Computed values

ZrO2 (space group P42/nmc) by DFT-LDA → mean atomic volume 10.8 A^3/atom; vs measured: volume = 11.16 Å³/atom (diffraction)